First-principles data

AlRuWTi (F-43m, No. 216); DFT (r2SCAN); DOS near EF (about ±0.2 eV): 1.207 states/eV per atom; ⟨vF⟩: 3.011 10⁵ m/s
NaCl-type ZnSe; DFT (PBEsol) (remark: doubtful); DOS near EF (about ±0.2 eV): 0.284 states/eV per atom
TiGa3 (P4/mmm), on the lattice of TiAl3; LAK; DOS near EF (about ±0.2 eV): 0.563 states/eV per atom; ⟨vF⟩: 5.179 10⁵ m/s
B2 TlLa; vdW-DF; DOS near EF (about ±0.2 eV): 0.933 states/eV per atom; ⟨vF⟩: 3.062 10⁵ m/s
WC-type NbN; DFT (PBEsol); DOS near EF (about ±0.2 eV): 0.118 states/eV per atom; free-carrier plasma energy averaged over all directions: 1.652 eV; ħω_p,ab: 1.764 eV; ρ × λ (directional average): 57.09 10⁻¹⁶ Ω m²; resistivity–mean free path product in the basal plane: 51.01 10⁻¹⁶ Ω m²; ρλ along the c-axis: 74.94 10⁻¹⁶ Ω m²; vs experimental value: NbN (Fm-3m): plasma energy 8.89 eV (film, Drude-Lorentz fit to a published dielectric function), plasma energy 7.17 eV (film, 295 K, Drude-Lorentz fit to published optical spectra)
InBP2 (P3m1, No. 156); WC; DOS near EF (about ±0.2 eV): 0.141 states/eV per atom
AuLi2Ge (F-43m, No. 216); WC; DOS near EF (about ±0.2 eV): 0.255 states/eV per atom; ⟨vF⟩: 9.820 10⁵ m/s
hcp Mg (P63/mmc, No. 194); DFT (PBEsol); DOS near EF (about ±0.2 eV): 0.377 states/eV per atom; ⟨vF⟩: 9.947 10⁵ m/s; free-carrier plasma energy averaged over all directions: 7.753 eV; ħω_p,ab: 7.566 eV; c-axis unscreened plasma energy: 8.113 eV; ρ × λ (directional average): 9.406 10⁻¹⁶ Ω m²
MoZrSi2 (R-3m, No. 166); DFT (PBE); DOS near EF (about ±0.2 eV): 0.632 states/eV per atom; ⟨vF⟩: 3.496 10⁵ m/s
ordered Hf0.75Zr0.25N (Pm-3m, No. 221), on the lattice of Hf3TiN4; DFT (PBE); DOS near EF (about ±0.2 eV): 0.288 states/eV per atom
dhcp La (P63/mmc, No. 194); DFT (PBEsol); DOS near EF (about ±0.2 eV): 1.497 states/eV per atom; shear modulus (VRH average): 18.75 GPa; isotropic Young's modulus in the Voigt–Reuss–Hill (VRH) scheme: 45.79 GPa; C11: 55.56 GPa; C12: 17.93 GPa; C13: 9.11 GPa; vs experimental value: shear modulus 14.3 GPa (α, 298 K), Young's modulus 36.6 GPa (4-layer polytype, CRC handbook value)
Nb2CSn MAX phase (P63/mmc, No. 194); DFT (r2SCAN); DOS near EF (about ±0.2 eV): 0.414 states/eV per atom